DFT results

At the r2SCAN level, MgAuSb [P63mc] shows a density of states within about 0.2 eV of the Fermi level of 0.189 states/eV per atom, a shear modulus (Hill average) of 15.20 GPa, a Young's modulus (Hill average) of 42.23 GPa, an elastic constant C11 of 105.6 GPa, an elastic constant C12 of 61.90 GPa and an elastic constant C13 of 31.20 GPa.
According to r2SCAN, K3RbMgP2 [R3m] has an energy of formation of -0.45 eV per atom.
According to r2SCAN, Ti10TaNb [C2/m, no. 12] has a density of states within about 0.4 eV of the Fermi level of 1.457 states/eV per atom.
In the lab, CoB (Pnma) shows a volume of 7.86 Å³/atom (diffraction). According to SCAN, cobalt monoboride [P-6m2, no. 187] has a volume of 8.1 Å³ per atom.
At the PET-OMat-S (machine-learned potential) level, CdScPdNi [P4/nmm] shows a volume of 16.7 Å³ per atom.
According to r2SCAN, Mn2Pt10AsP [I4/mmm, no. 139] (spins ferromagnetic) has a volume of 15.5 Å³ per atom.
According to HSE06, Rb2CaMgBi2 [P-4m2, no. 115] has an elastic Debye temperature of 148.3 K.
According to PBEsol+D3, RbBeP [P63/mmc] has a volume of 21.5 Å³ per atom.
According to B3PW91, Cd2PbS3 [P-3m1, no. 164] has a calculated smallest direct gap of 2.301 eV.
At the OFR2 level, Mo3PtS7Te [Pm, no. 6] shows a density of states within about 0.4 eV of the Fermi level of 0.150 states/eV per atom.
According to r2SCAN, La2Cu2PbSn [P-6m2, no. 187] has a volume of 25.5 Å³ per atom.
At the AM05 level, HfNb3Pt8 [Immm] (remark: doubtful: it includes the strain energy of another functional's geometry) shows an energy of formation of -0.76 eV per atom.
When Xe (fcc, Fm-3m) is measured, the band gap is 9.3 eV. At the LDA level, Xe [P63/mmc] shows a calculated smallest direct gap of 5.851 eV.
According to optB88-vdW, Ti3Ag3Au [Amm2] has a density of states within about 0.4 eV of the Fermi level of 0.655 states/eV per atom, a spin polarisation near the Fermi level of 8.99 % and a largest spin moment on one atom of 0.505 μB.
According to r2SCAN, In2Al5P3As4 [R3m] (at 3 GPa) has a lattice constant a of 3.985 Å, a lattice constant c of 68.57 Å, a density of 4.000 g/cm³ and a mean distance to the nearest neighbour of 2.417 Å.
According to vdW-DF-cx, Sc2W2BC2 [P1] (remark: doubtful: it includes the strain energy of another functional's geometry) has an energy of formation of -0.44 eV per atom.